crystal  symmetry  functional  atomic volume [Å³/atom]  measured
Ca2CuLi7N4  Imm2  r2SCAN meta-GGA  12.7  -
monoclinic BaCO3  P21/m  r2SCAN meta-GGA  15.7  BaCO3 (Pnma): volume = 15.23 Å³/atom (298 K, diffraction)
F6H2Rh  C2/c  r2SCAN+rVV10  11.2  -
BaAg2BiP  P4/nmm  r2SCAN+rVV10  24.8  -